Relaxed structures from a DFT study of interstitial Cr in BeO (P63mc)

They can include metastable forms and reference structures, such as a clean host or a free molecule. Learned potentials proposed many of the starting structures, and made any amorphous part.

A periodic cell (Be52CrO52, charge +6), relaxed in HSE06:
105
Lattice="6.7271 6.991 0 -2.6908 9.3213 0 4.0363 2.3303 8.741" pbc="T T T"
Be 1.366 3.886 0.035
Be 0.012 6.22 0.027
Be 2.712 6.212 0.027
Be 1.349 8.553 0.033
Be 2.685 10.886 0.043
Be 5.405 10.885 0.032
Be 1.341 13.193 0.027
Be 4.039 8.563 0.059
Be 0.013 10.883 0.09
Be 4.031 13.181 0.071
Cr 6.678 6.958 0.841
O 1.35 3.89 1.67
O 4.045 3.906 1.704
O -0.012 6.234 1.652
O 2.702 6.228 1.654
O 5.434 6.28 1.727
O 1.328 8.559 1.683
O 4.033 8.569 1.676
O 2.678 10.888 1.73
O 5.396 10.868 1.656
O 4.028 13.186 1.72
O 6.745 8.474 1.804
O -1.427 8.619 1.817
O 0.013 10.884 1.751
Be 2.687 3.137 2.216
Be 3.919 5.403 2.243
Be 1.332 5.455 2.2
Be 0.071 7.724 2.227
Be 2.673 7.777 2.206
Be 1.352 10.095 2.202
Be 4.04 10.135 2.206
Be 6.74 10.192 2.223
Be 2.673 12.431 2.199
Be 5.409 12.407 2.216
Be 5.259 7.967 2.406
Be -1.23 10.188 2.422
Be 4.125 14.564 2.41
O 1.341 5.458 3.838
O -0.02 7.765 3.84
O 2.685 7.777 3.833
O 6.732 10.108 3.84
O 5.396 12.429 3.846
O 2.689 3.137 3.902
O 4.039 5.464 3.855
O 5.37 7.787 3.919
O 4.053 10.097 3.855
O 4.039 14.761 3.921
O 8.084 7.794 3.972
O 1.339 10.114 4.034
O 2.686 12.441 4.028
Be 2.75 10.851 4.244
Be 3.994 3.951 4.312
Be 1.312 3.933 4.37
Be 2.664 6.24 4.378
Be 5.383 6.235 4.426
Be 1.332 8.445 4.365
Be 4.001 8.542 4.418
Be 6.708 8.591 4.434
Be -0.044 10.935 4.377
Be 5.409 10.889 4.383
Be 4.137 13.225 4.416
Be 6.731 13.2 4.403
Be 5.4 15.528 4.443
Be 1.35 10.046 5.904
Be 2.728 12.456 5.929
O 5.402 6.244 6.042
O 2.664 6.252 6.018
O 1.32 8.515 6.015
O 4.018 8.529 6.032
O 6.69 8.579 6.049
O 5.408 10.892 6.02
O 8.059 10.906 6.031
O 4.061 13.212 6.041
O 9.404 8.554 6.148
O 2.704 10.87 6.149
O 6.715 13.213 6.053
O 5.364 15.507 6.055
O 4.038 3.929 6.15
Be 2.629 3.171 6.39
Be 4.024 5.641 6.514
Be 7.893 7.676 6.52
Be 4.184 10.029 6.506
Be 2.656 7.791 6.578
Be 5.362 7.788 6.587
Be 6.723 10.132 6.579
Be 5.392 12.435 6.595
Be 8.045 12.47 6.569
Be 4.027 14.744 6.608
Be 6.707 14.747 6.598
Be 9.366 8.436 7.816
Be 2.753 10.843 7.824
Be 4.107 3.999 7.855
O 4.075 10.087 8.142
O 4.038 5.513 8.152
O 8.034 7.739 8.155
O 2.658 7.792 8.225
O 5.376 7.794 8.226
O 6.745 10.128 8.227
O 9.486 10.07 8.217
O 8.062 12.428 8.228
O 6.712 5.411 8.256
O 5.353 12.433 8.252
O 6.73 14.772 8.255
O 8.078 17.175 8.345
O 2.592 12.37 8.366

A periodic cell (Be52CrO52, charge -1, net moment 5 μB), relaxed in HSE06 with forces of up to 0.11 eV/Å left:
105
Lattice="6.7271 6.991 0 -2.6908 9.3213 0 4.0363 2.3303 8.741" pbc="T T T"
Be 0.019 1.569 0.004
Be -0.001 6.254 0.008
Be 5.404 10.878 0.011
O 1.443 8.181 1.284
O -1.471 8.53 1.414
O -0.277 11.131 1.385
O 3.001 11.05 1.48
O 4.046 3.898 1.615
O 1.324 3.985 1.642
O 2.731 6.18 1.639
O 5.366 6.223 1.623
O 4.056 8.547 1.607
O 6.71 8.542 1.644
O 5.452 10.881 1.647
O 4.048 13.265 1.628
O -0.036 6.269 1.651
Be 0.022 8.029 1.905
Be -1.185 10.023 2.019
Cr 1.401 10.114 2.028
Be 2.664 3.154 2.119
Be 2.694 7.761 2.107
Be 5.394 7.778 2.142
Be 4.08 10.114 2.143
Be 2.719 12.453 2.136
Be 4.029 14.787 2.111
Be 4.042 5.433 2.15
Be 1.318 5.515 2.159
Be 6.764 10.097 2.156
Be 5.393 12.464 2.151
Be 0.033 9.267 3.474
O 2.675 3.131 3.822
O 4.035 5.436 3.812
O 1.331 5.477 3.827
O 2.696 7.754 3.834
O 5.384 7.77 3.809
O 4.032 10.098 3.817
O 6.739 10.096 3.821
O 2.681 12.424 3.812
O 5.378 12.444 3.819
O 4.017 14.766 3.815
O 8.098 7.732 3.954
O -0.031 7.813 4.121
Be 1.338 3.921 4.335
Be 4.033 3.894 4.334
Be 5.358 6.223 4.339
Be 4.04 8.543 4.334
Be 6.713 8.547 4.35
O 1.224 10.031 4.264
Be 2.66 10.861 4.348
Be 5.379 10.883 4.33
Be 4.022 13.2 4.334
Be 2.698 6.208 4.351
Be 6.713 13.212 4.383
Be -0.039 11.014 4.531
Be 5.25 15.473 4.524
Be 1.457 8.445 4.576
O 4.025 3.901 5.981
O 2.705 6.215 6.005
O 5.365 6.233 5.987
O 4.03 8.539 5.983
O 6.702 8.55 5.989
O 2.699 10.898 5.996
O 5.382 10.883 5.971
O 8.083 10.901 5.971
O 4.031 13.232 5.977
O 6.727 13.19 6.029
O 1.386 8.487 6.143
O 9.355 8.614 6.111
O 5.343 15.559 6.09
Be 4.039 5.444 6.541
Be 5.368 7.787 6.541
Be 1.329 10.106 6.511
Be 4.025 10.098 6.485
Be 6.748 10.108 6.479
Be 2.681 12.444 6.492
Be 5.375 12.437 6.515
Be 8.085 12.432 6.53
Be 4 14.784 6.547
Be 2.684 3.16 6.581
Be 2.727 7.745 6.607
Be 8.031 7.802 6.593
Be 6.717 14.749 6.567
O 6.711 5.508 8.133
O 4.001 10.093 8.084
O 6.801 10.092 8.069
O 2.663 12.444 8.094
O 5.382 12.449 8.134
O 8.113 12.429 8.15
O 8.028 17.087 8.132
O 4.053 5.453 8.188
O 2.708 7.765 8.227
O 5.374 7.805 8.186
O 8.057 7.79 8.21
O 9.436 10.129 8.202
O 6.714 14.788 8.172
Be 5.415 10.825 8.541
Be 2.644 10.881 8.579
Be 3.984 13.27 8.614
Be 5.379 6.254 8.74
Be 6.722 8.577 8.733
Be 9.411 8.563 8.714
Be 8.085 10.888 8.703
Be 6.786 13.241 8.668
Be 5.372 15.554 8.714
Be 8.068 15.553 8.72

A periodic cell (Be52CrO52, charge +6), relaxed in DD-RSH-CAM with forces of up to 0.32 eV/Å left:
105
Lattice="6.7271 6.991 0 -2.6908 9.3213 0 4.0363 2.3303 8.741" pbc="T T T"
Be 1.346 3.907 0.001
Be 1.345 8.55 0.002
Be 4.006 8.577 0.023
Be 2.689 10.87 0.006
Be 5.373 10.888 0.003
Be 0.067 10.924 0.072
Be 4.026 13.113 0.069
Cr 4.17 16.221 0.917
O 1.346 3.888 1.672
O 4.039 3.906 1.699
O -0.004 6.229 1.664
O 2.694 6.227 1.659
O 5.516 6.27 1.723
O 6.753 8.397 1.72
O -1.401 8.582 1.738
O 1.339 8.551 1.691
O 4.042 8.564 1.674
O 0.031 10.904 1.738
O 2.673 10.87 1.732
O 5.389 10.89 1.664
O 3.998 13.163 1.722
Be 2.693 3.163 2.216
Be 1.346 5.448 2.193
Be 2.703 7.774 2.199
Be 1.362 10.077 2.181
Be 4.052 10.123 2.199
Be 2.645 12.391 2.159
Be 5.401 12.428 2.222
Be 3.853 5.377 2.251
Be 0.226 7.63 2.296
Be 6.722 10.333 2.254
Be 5.223 7.898 2.378
Be 1.487 1.074 2.462
Be 3.854 14.481 2.451
O 1.344 5.455 3.839
O 4.04 5.458 3.844
O -0.003 7.762 3.848
O 2.688 7.777 3.834
O 6.732 10.106 3.826
O 2.688 3.134 3.892
O 5.372 7.784 3.892
O 8.084 7.804 3.943
O 4.051 10.099 3.854
O 5.398 12.431 3.853
O 4.035 14.753 3.913
O 1.34 10.117 4.059
O 2.686 12.439 4.053
Be 2.749 10.851 4.222
Be 3.985 3.949 4.339
Be 1.317 3.935 4.388
Be 2.658 6.246 4.391
Be 5.374 6.243 4.441
Be 1.348 8.449 4.388
Be 4.001 8.546 4.419
Be 6.686 8.593 4.442
Be -0.036 10.946 4.419
Be 5.398 10.89 4.393
Be 4.15 13.217 4.437
Be 6.734 13.186 4.424
Be 5.404 15.519 4.432
Be 1.349 10.052 5.9
Be 2.719 12.458 5.903
O 5.395 6.24 6.036
O 2.67 6.254 6.021
O 1.329 8.523 6.024
O 4.028 8.531 6.028
O 6.694 8.571 6.037
O 5.412 10.888 6.019
O 8.056 10.907 6.024
O 4.058 13.207 6.045
O 5.365 15.513 6.036
O 4.034 3.922 6.148
O 6.719 13.215 6.059
O 9.405 8.555 6.15
O 2.697 10.877 6.166
Be 2.615 3.179 6.436
Be 4.025 5.638 6.523
Be 7.9 7.679 6.523
Be 4.209 10.012 6.512
Be 2.672 7.788 6.587
Be 5.371 7.781 6.594
Be 6.732 10.123 6.587
Be 5.401 12.428 6.595
Be 8.057 12.467 6.581
Be 4.024 14.747 6.595
Be 6.713 14.748 6.591
Be 2.773 10.846 7.777
Be 4.051 3.994 7.877
Be 9.338 8.502 7.863
O 8.034 7.747 8.148
O 4.069 10.095 8.142
O 6.714 5.418 8.245
O 4.033 5.5 8.152
O 2.664 7.805 8.238
O 5.375 7.781 8.229
O 6.74 10.117 8.231
O 9.461 10.087 8.191
O 8.071 12.436 8.238
O 5.357 12.436 8.256
O 6.726 14.779 8.254
O 2.565 12.356 8.399
O 8.079 17.252 8.386
Be 4.031 8.552 8.74
Be 6.712 8.565 8.737
Be 5.375 15.544 8.739

A periodic cell (Be52CrO52, charge +5, net moment 1 μB), relaxed in DD-RSH-CAM with forces of up to 0.20 eV/Å left:
105
Lattice="6.7271 6.991 0 -2.6908 9.3213 0 4.0363 2.3303 8.741" pbc="T T T"
Be 1.353 3.907 0.017
Be -0.003 6.22 0.006
Be 2.682 6.234 0.016
Be 1.346 8.556 0.007
Be 3.988 8.594 0.045
Be 2.689 10.887 0.014
Be 5.374 10.893 0.007
Be 1.342 13.202 0.02
Be 0.026 10.892 0.063
Be 4.04 13.175 0.059
Cr 6.785 7.036 0.773
O 1.343 3.886 1.672
O 4.035 3.905 1.71
O -0.01 6.238 1.657
O 2.696 6.225 1.669
O 1.322 8.562 1.681
O 4.01 8.585 1.678
O 0.001 10.881 1.748
O 2.669 10.895 1.728
O 5.395 10.868 1.66
O 4.035 13.173 1.719
O 6.692 8.478 1.804
O -1.445 8.585 1.827
O 5.399 6.24 1.867
Be 2.675 3.135 2.208
Be 1.33 5.455 2.195
Be 0.068 7.726 2.223
Be 2.667 7.772 2.204
Be 1.349 10.092 2.161
Be 4.036 10.143 2.194
Be 6.738 10.189 2.216
Be 2.672 12.435 2.175
Be 5.42 12.398 2.207
Be 3.892 5.393 2.279
Be 5.246 8.025 2.398
Be -1.233 10.179 2.424
Be 4.164 14.544 2.407
O 1.336 5.451 3.846
O -0.019 7.765 3.847
O 2.679 7.773 3.839
O 6.727 10.102 3.844
O 5.394 12.43 3.849
O 2.684 3.126 3.904
O 4.021 5.449 3.882
O 5.355 7.774 3.904
O 4.048 10.097 3.854
O 4.03 14.75 3.917
O 8.08 7.79 3.962
O 2.681 12.436 4.034
O 1.336 10.114 4.052
Be 2.745 10.852 4.228
Be 3.988 3.937 4.322
Be 1.304 3.928 4.377
Be 2.648 6.238 4.391
Be 5.374 6.225 4.439
Be 1.33 8.442 4.37
Be 3.99 8.539 4.422
Be 6.7 8.587 4.437
Be -0.045 10.929 4.375
Be 5.406 10.89 4.385
Be 4.13 13.217 4.416
Be 6.729 13.197 4.406
Be 5.397 15.521 4.446
Be 1.355 10.048 5.906
Be 2.733 12.449 5.948
O 5.4 6.24 6.041
O 2.663 6.257 6.024
O 1.325 8.52 6.016
O 4.028 8.529 6.032
O 6.694 8.568 6.046
O 5.418 10.886 6.021
O 8.066 10.901 6.034
O 4.064 13.207 6.035
O 4.038 3.917 6.147
O 6.718 13.214 6.058
O 5.363 15.51 6.054
O 9.408 8.553 6.155
O 2.706 10.868 6.152
Be 2.63 3.168 6.398
Be 4.022 5.662 6.52
Be 7.892 7.675 6.534
Be 4.211 10.013 6.513
Be 2.667 7.791 6.59
Be 5.372 7.781 6.599
Be 6.736 10.121 6.591
Be 5.404 12.429 6.597
Be 8.055 12.467 6.582
Be 4.028 14.742 6.607
Be 6.715 14.746 6.599
Be 4.12 4.016 7.823
Be 9.375 8.444 7.821
Be 2.779 10.835 7.802
O 4.038 5.51 8.139
O 4.085 10.087 8.135
O 8.047 7.749 8.166
O 2.67 7.803 8.231
O 5.386 7.78 8.233
O 6.752 10.115 8.236
O 9.515 10.06 8.22
O 8.075 12.434 8.236
O 6.719 5.42 8.254
O 2.642 12.397 8.32
O 5.369 12.44 8.256
O 6.734 14.783 8.257
O 8.081 17.204 8.363

A periodic cell (Be52CrO52, charge +4, net moment 2 μB), relaxed in DD-RSH-CAM:
105
Lattice="6.7271 6.991 0 -2.6908 9.3213 0 4.0363 2.3303 8.741" pbc="T T T"
Be 1.349 3.905 0.021
Be -0.005 6.221 0.016
Be 2.68 6.231 0.015
Be 1.347 8.557 0.019
Be 2.691 10.885 0.024
Be 5.371 10.895 0.017
Be 1.34 13.199 0.02
Be 4.002 8.58 0.051
Be 0.02 10.885 0.078
Be 4.039 13.192 0.075
Cr 6.712 7.009 0.771
O 1.34 3.883 1.669
O 4.043 3.906 1.696
O -0.01 6.24 1.658
O 2.705 6.225 1.659
O 1.324 8.561 1.683
O 4.039 8.556 1.688
O 0.008 10.881 1.748
O 2.683 10.887 1.726
O 5.394 10.873 1.663
O 4.028 13.204 1.731
O 5.457 6.261 1.814
O 6.738 8.464 1.819
O -1.43 8.603 1.871
Be 2.681 3.139 2.2
Be 3.997 5.448 2.206
Be 1.339 5.458 2.189
Be 0.01 7.754 2.211
Be 2.674 7.77 2.197
Be 1.351 10.092 2.17
Be 4.057 10.114 2.197
Be 6.731 10.153 2.212
Be 2.683 12.439 2.17
Be 5.406 12.422 2.209
Be 5.26 7.849 2.399
Be -1.245 10.148 2.423
Be 4.052 14.646 2.41
O 1.342 5.453 3.841
O 2.684 7.776 3.837
O 6.731 10.109 3.847
O 2.69 3.132 3.895
O 4.035 5.458 3.863
O -0.011 7.763 3.856
O 5.361 7.788 3.937
O 4.049 10.101 3.859
O 5.397 12.43 3.854
O 8.088 7.796 3.982
O 1.341 10.116 4.03
O 2.684 12.437 4.016
O 4.037 14.745 3.954
Be 2.743 10.856 4.226
Be 3.998 3.946 4.29
Be 1.31 3.93 4.37
Be 2.664 6.236 4.374
Be 5.384 6.229 4.431
Be 1.334 8.451 4.362
Be 4.006 8.541 4.418
Be 6.7 8.588 4.431
Be -0.038 10.93 4.37
Be 5.409 10.891 4.381
Be 4.129 13.223 4.412
Be 6.733 13.202 4.399
Be 5.396 15.516 4.438
O 5.398 6.241 6.048
O 2.665 6.257 6.021
O 1.327 8.52 6.015
O 4.022 8.534 6.038
O 6.692 8.573 6.05
Be 1.352 10.049 5.955
O 5.414 10.888 6.024
O 8.063 10.903 6.029
Be 2.728 12.453 5.984
O 4.062 13.202 6.043
O 4.037 3.923 6.149
O 6.721 13.213 6.06
O 5.366 15.505 6.058
O 9.407 8.553 6.15
O 2.705 10.871 6.157
Be 2.625 3.17 6.419
Be 4.023 5.653 6.515
Be 7.889 7.672 6.521
Be 4.204 10.018 6.518
Be 2.667 7.79 6.592
Be 5.369 7.783 6.597
Be 6.734 10.122 6.59
Be 5.404 12.429 6.599
Be 8.057 12.464 6.582
Be 4.027 14.741 6.605
Be 6.715 14.745 6.601
Be 4.099 4.014 7.837
Be 9.352 8.442 7.831
Be 2.769 10.834 7.83
O 4.033 5.512 8.139
O 8.027 7.737 8.142
O 4.084 10.09 8.138
O 2.667 7.804 8.236
O 5.379 7.78 8.232
O 6.749 10.116 8.235
O 9.476 10.078 8.182
O 8.074 12.433 8.24
O 6.712 5.411 8.252
O 2.611 12.389 8.324
O 5.366 12.439 8.256
O 6.735 14.782 8.257
O 8.074 17.19 8.325

A periodic cell (Be52CrO52, charge +3, net moment 3 μB), relaxed in DD-RSH-CAM with forces of up to 0.27 eV/Å left:
105
Lattice="6.7271 6.991 0 -2.6908 9.3213 0 4.0363 2.3303 8.741" pbc="T T T"
Be 1.356 3.905 0.03
Be -0.002 6.208 0.026
Be 2.674 6.235 0.027
Be 1.361 8.562 0.03
Be 2.69 10.883 0.032
Be 5.363 10.897 0.027
Be 1.342 13.198 0.031
Be 4.002 8.583 0.059
Be 0.035 10.898 0.067
Be 4.029 13.173 0.063
Cr 6.722 7.002 0.704
O 1.341 3.884 1.669
O 4.038 3.905 1.684
O -0.009 6.237 1.658
O 2.703 6.225 1.662
O 1.329 8.557 1.67
O 4.039 8.556 1.688
O -0.004 10.883 1.712
O 2.688 10.885 1.69
O 5.388 10.876 1.663
O 4.03 13.217 1.696
O 5.435 6.257 1.847
O 6.729 8.486 1.849
O -1.407 8.59 1.851
Be 2.685 3.134 2.199
Be 1.34 5.454 2.192
Be 4.035 5.463 2.199
Be -0.008 7.772 2.205
Be 2.677 7.773 2.201
Be 1.351 10.098 2.202
Be 4.045 10.114 2.203
Be 6.727 10.106 2.2
Be 2.686 12.435 2.199
Be 5.398 12.429 2.205
Be 5.3 7.824 2.388
Be -1.28 10.147 2.401
Be 4.034 14.679 2.391
O 1.34 5.452 3.84
O 2.682 7.779 3.843
O 2.699 3.12 3.902
O 4.032 5.448 3.877
O -0.002 7.77 3.86
O 5.357 7.792 3.948
O 1.346 10.113 3.905
O 4.034 10.11 3.869
O 6.728 10.114 3.852
O 2.685 12.432 3.904
O 5.386 12.435 3.851
O 8.096 7.791 3.98
O 4.035 14.739 3.952
Be 4.036 3.921 4.297
Be 2.71 10.871 4.291
Be 1.315 3.922 4.356
Be 2.667 6.235 4.363
Be 5.383 6.228 4.417
Be 1.337 8.514 4.362
Be 4.007 8.546 4.408
Be 6.704 8.586 4.417
Be 0.006 10.893 4.365
Be 5.401 10.894 4.369
Be 4.073 13.198 4.405
Be 6.728 13.212 4.383
Be 5.395 15.512 4.421
O 5.401 6.242 6.048
O 2.663 6.255 6.017
O 1.329 8.533 6.022
O 4.023 8.529 6.04
O 6.693 8.575 6.048
O 5.417 10.89 6.021
O 8.059 10.908 6.018
O 4.059 13.201 6.044
O 6.724 13.213 6.049
O 5.37 15.505 6.052
O 4.039 3.929 6.153
O 9.399 8.549 6.156
O 2.715 10.866 6.154
Be 2.623 3.172 6.391
Be 1.346 10.024 6.39
Be 2.756 12.469 6.393
Be 4.025 5.647 6.504
Be 7.895 7.676 6.507
Be 4.207 10.016 6.501
Be 2.669 7.781 6.582
Be 5.372 7.781 6.593
Be 6.736 10.123 6.584
Be 5.411 12.433 6.587
Be 8.056 12.463 6.575
Be 4.035 14.749 6.593
Be 6.715 14.74 6.589
Be 9.293 8.485 7.848
Be 4.037 4.041 7.851
Be 2.815 10.81 7.851
O 4.028 5.526 8.145
O 8.009 7.737 8.146
O 4.106 10.075 8.143
O 6.717 5.42 8.243
O 2.668 7.797 8.231
O 5.379 7.778 8.234
O 6.752 10.118 8.233
O 9.452 10.093 8.153
O 2.655 12.416 8.16
O 5.371 12.438 8.242
O 8.074 12.432 8.232
O 6.73 14.775 8.242
O 8.07 17.137 8.157

A periodic cell (Be52CrO52, charge +1, net moment 1 μB), relaxed in DD-RSH-CAM with forces of up to 0.14 eV/Å left:
105
Lattice="6.7271 6.991 0 -2.6908 9.3213 0 4.0363 2.3303 8.741" pbc="T T T"
O -1.268 8.497 1.476
Be -1.248 10.146 1.543
O 1.35 3.883 1.643
O 4.042 3.897 1.643
O 0.001 6.209 1.64
O 2.688 6.223 1.647
O 5.346 6.22 1.562
O 1.332 8.548 1.639
O 3.968 8.589 1.613
O 6.709 8.58 1.561
O 0.06 10.91 1.575
O 2.685 10.882 1.645
O 5.384 10.871 1.644
O 4.04 13.14 1.58
Be 4.043 14.653 1.568
Be 5.221 7.867 2.09
Be 2.698 3.124 2.182
Be 1.347 5.436 2.176
Be 4.016 5.429 2.183
Be 0.025 7.747 2.182
Be 2.651 7.772 2.18
Be 1.358 10.097 2.185
Be 4.017 10.136 2.184
Be 6.736 10.123 2.184
Be 2.678 12.424 2.184
Be 5.396 12.416 2.183
Cr 6.824 6.945 2.812
O 2.696 3.105 3.827
O 1.346 5.437 3.821
O 4.037 5.439 3.831
O -0.001 7.768 3.832
O 2.679 7.774 3.823
O 1.345 10.104 3.83
O 4.027 10.108 3.828
O 6.731 10.099 3.828
O 2.694 12.432 3.83
O 5.38 12.428 3.822
O 5.338 7.796 3.864
O 8.088 7.77 4.088
O 4.043 14.746 4.084
Be 1.351 3.889 4.357
Be 4.038 3.882 4.359
Be 2.682 6.218 4.356
Be 1.34 8.55 4.362
Be 4.008 8.561 4.374
Be 0.002 10.875 4.392
Be 2.685 10.884 4.361
Be 5.38 10.882 4.356
Be 4.042 13.205 4.392
Be 6.727 13.201 4.357
Be 5.345 6.167 4.463
Be 6.754 8.606 4.466
Be 5.437 15.505 4.509
O 4.042 3.894 6.02
O 2.685 6.217 6.002
O 1.343 8.546 6.02
O 4.026 8.549 6.01
O 2.687 10.879 6.032
O 5.387 10.876 5.999
O 8.07 10.879 6.006
O 6.728 13.203 6.004
O 5.356 6.229 6.07
O 6.705 8.566 6.072
O 9.441 8.561 6.06
O 4.035 13.182 6.059
O 5.409 15.522 6.111
Be 2.686 3.121 6.525
Be 2.695 7.765 6.527
Be 8.071 7.773 6.548
Be 1.341 10.092 6.528
Be 4.054 10.093 6.515
Be 2.693 12.437 6.526
Be 5.393 12.42 6.534
Be 8.071 12.434 6.53
Be 4.035 14.762 6.548
Be 4.021 5.453 6.552
Be 5.367 7.78 6.574
Be 6.722 10.112 6.558
Be 6.734 14.74 6.566
O 4.027 5.45 8.191
O 6.731 5.455 8.197
O 2.703 7.755 8.178
O 5.378 7.771 8.217
O 8.06 7.777 8.199
O 4.065 10.082 8.153
O 6.722 10.108 8.201
O 9.396 10.121 8.177
O 2.698 12.442 8.241
O 5.403 12.421 8.183
O 8.073 12.44 8.188
O 6.726 14.738 8.201
O 8.068 17.068 8.234
Be 9.362 8.575 8.646
Be 2.747 10.838 8.585
Be 3.984 3.926 8.651
Be 5.383 6.223 8.731
Be 4.044 8.535 8.727
Be 6.717 8.552 8.734
Be 5.388 10.874 8.724
Be 8.036 10.904 8.696
Be 6.733 13.197 8.735
Be 9.417 13.205 8.73
Be 4.121 13.256 8.652
Be 8.076 15.441 8.661
Be 5.384 15.547 8.726

A periodic cell (Be52CrO52), relaxed in DD-RSH-CAM with forces of up to 0.15 eV/Å left:
105
Lattice="6.7271 6.991 0 -2.6908 9.3213 0 4.0363 2.3303 8.741" pbc="T T T"
Be 1.364 3.918 0
Be 0.019 6.184 0
Be 2.652 6.214 -0.001
Be 1.399 8.542 0.004
Be 4.029 8.561 0.017
Be 0.019 10.874 0.018
Be 2.691 10.877 0.009
Be 5.359 10.925 0.005
Be 1.314 13.162 0.004
Be 4.023 13.194 0.016
Cr 6.727 6.99 0.756
O 1.361 3.918 1.65
O 5.179 6.094 1.616
O 0.021 6.187 1.648
O 2.653 6.211 1.649
O -1.133 8.444 1.617
O 6.722 8.778 1.615
O 3.999 3.842 1.653
O 1.403 8.537 1.651
O 4.045 8.557 1.659
O 0.006 10.865 1.662
O 2.691 10.878 1.657
O 5.363 10.93 1.652
O 4.022 13.211 1.66
Be 2.674 3.085 2.192
Be 1.344 5.438 2.19
Be 3.953 5.385 2.201
Be 0.087 7.726 2.2
Be 2.719 7.765 2.186
Be 5.4 7.775 2.211
Be -1.342 10.07 2.217
Be 1.354 10.091 2.189
Be 4.041 10.111 2.186
Be 6.724 10.194 2.199
Be 2.678 12.428 2.189
Be 5.371 12.458 2.187
Be 4.011 14.773 2.214
O 2.683 3.1 3.85
O 1.344 5.438 3.845
O 2.699 7.765 3.838
O 5.383 7.77 3.831
O 8.075 7.764 3.842
O 1.349 10.095 3.846
O 4.039 10.105 3.84
O 6.727 10.126 3.847
O 2.684 12.427 3.846
O 5.381 12.442 3.841
O 4.033 14.757 3.834
O 4.014 5.422 3.854
O 0.025 7.756 3.85
Be 1.346 3.891 4.38
Be 4.028 3.876 4.383
Be 2.682 6.216 4.374
Be 5.376 6.212 4.355
Be 1.354 8.542 4.377
Be 4.035 8.546 4.36
Be 6.726 8.558 4.354
Be 0.003 10.873 4.377
Be 2.691 10.875 4.375
Be 5.384 10.889 4.37
Be 4.033 13.202 4.37
Be 6.73 13.204 4.38
Be 5.389 15.524 4.359
O 4.036 3.887 6.042
O 2.682 6.225 6.017
O 5.385 6.218 6
O 1.343 8.544 6.024
O 4.038 8.539 6.004
O 9.411 8.541 6.035
O 6.721 8.55 6
O 2.695 10.871 6.036
O 5.391 10.88 6.014
O 8.076 10.882 6.027
O 4.037 13.202 6.02
O 6.727 13.204 6.029
O 5.377 15.524 6.005
Be 4.034 5.468 6.519
Be 8.046 7.75 6.515
Be 5.382 7.769 6.535
Be 4.063 10.085 6.518
Be 6.736 10.101 6.548
Be 4.032 14.751 6.545
Be 2.684 3.111 6.567
Be 2.686 7.777 6.551
Be 1.343 10.09 6.565
Be 2.7 12.429 6.565
Be 5.385 12.428 6.558
Be 8.072 12.434 6.561
Be 6.724 14.756 6.555
O 6.714 5.425 8.201
O 4.033 5.545 8.156
O 7.978 7.71 8.153
O 2.687 7.787 8.204
O 5.381 7.768 8.187
O 4.132 10.048 8.156
O 6.743 10.093 8.202
O 9.371 10.127 8.21
O 2.745 12.448 8.211
O 5.397 12.421 8.212
O 8.073 12.447 8.213
O 6.711 14.751 8.21
O 8.062 17.034 8.208
Be 4.031 4.121 8.718
Be 9.215 8.424 8.709
Be 2.904 10.771 8.714

A periodic cell (Be52CrO52, charge -1, net moment 3 μB), relaxed in DD-RSH-CAM with forces of up to 0.18 eV/Å left:
105
Lattice="6.7271 6.991 0 -2.6908 9.3213 0 4.0363 2.3303 8.741" pbc="T T T"
Be 0.012 1.574 0.002
O 1.456 8.231 1.174
O -1.452 8.521 1.445
O 2.883 10.992 1.541
O -0.166 11.079 1.478
O 4.045 3.898 1.618
O 1.32 3.966 1.636
O 2.715 6.19 1.639
O 5.365 6.228 1.622
O -0.021 6.261 1.627
O 4.046 8.555 1.613
O 6.724 8.551 1.637
O 5.423 10.895 1.634
O 4.043 13.247 1.616
Be 0.078 7.946 1.881
Be -1.195 10.037 2.038
Be 2.658 3.163 2.122
Be 2.658 7.767 2.129
Be 5.395 7.785 2.143
Be 4.072 10.123 2.141
Be 2.718 12.452 2.131
Be 4.024 14.781 2.113
Be 4.036 5.44 2.154
Be 1.323 5.504 2.164
Cr 1.378 9.834 2.203
Be 6.746 10.104 2.154
Be 5.394 12.47 2.154
Be -0.008 9.105 3.503
O 2.662 3.163 3.814
O 4.034 5.42 3.817
O 1.321 5.491 3.828
O 5.42 7.773 3.807
O 4.022 10.104 3.821
O 6.734 10.102 3.817
O 2.689 12.445 3.806
O 5.358 12.426 3.815
O 3.967 14.765 3.82
O 2.847 7.685 3.89
O 8.109 7.726 3.932
O 1.267 10.263 4.153
O 6.495 14.739 4.167
Be 1.333 3.937 4.333
Be 4.034 3.895 4.337
Be 5.341 6.222 4.342
Be 1.594 8.504 4.326
Be 6.733 8.546 4.346
Be 5.372 10.883 4.332
Be 4.017 13.213 4.336
Be 2.714 6.187 4.377
Be 4.099 8.538 4.354
Be 2.693 10.935 4.404
Be 6.68 13.21 4.401
Be -0.039 11.038 4.504
Be 5.176 15.458 4.564
O 4.032 3.899 5.993
O 2.696 6.207 6.024
O 5.358 6.235 6.001
O 1.391 8.534 6.014
O 4.052 8.553 5.994
O 6.712 8.555 5.982
O 2.711 10.919 6.02
O 5.385 10.891 5.978
O 8.089 10.905 5.97
O 4.031 13.241 5.988
O 6.73 13.185 6.042
O 9.36 8.606 6.093
O 5.309 15.576 6.124
Be 4.032 5.448 6.548
Be 2.705 7.769 6.549
Be 5.377 7.791 6.539
Be 1.334 10.107 6.497
Be 4.028 10.104 6.488
Be 6.76 10.107 6.465
Be 8.076 12.434 6.544
Be 2.689 12.46 6.527
Be 5.378 12.456 6.523
Be 6.733 14.77 6.512
Be 2.688 3.153 6.573
Be 8.034 7.807 6.594
Be 3.991 14.785 6.581
O 6.813 10.086 8.045
O 3.996 10.092 8.075
O 2.676 12.457 8.136
O 5.38 12.464 8.139
O 8.035 17.091 8.127
O 4.046 5.458 8.193
O 6.703 5.492 8.172
O 2.695 7.776 8.191
O 5.379 7.805 8.183
O 8.061 7.792 8.213
O 9.436 10.13 8.199
O 8.097 12.436 8.172
O 6.73 14.789 8.161
Be 5.42 10.84 8.458
Be 2.647 10.882 8.603
Be 5.373 6.258 8.737
Be 4.03 8.576 8.713
Be 6.728 8.58 8.726
Be 9.412 8.564 8.713
Be 8.081 10.889 8.705
Be 6.761 13.242 8.692
Be 9.429 13.219 8.731
Be 4.009 13.264 8.676
Be 5.379 15.555 8.712
Be 8.068 15.555 8.701
